DFT results

GGA-PBEsol run on CaCrF6 in Fm-3m finished: net moment = 0.25 μB per atom
r²SCAN+D3(BJ) run on dolomite CaMgC2O6 (remark: without LO-TO splitting) finished: top optical phonon = 1459 cm⁻¹ [experimental value: highest zone-centre phonon 1441 cm⁻¹ (295 K, Raman)]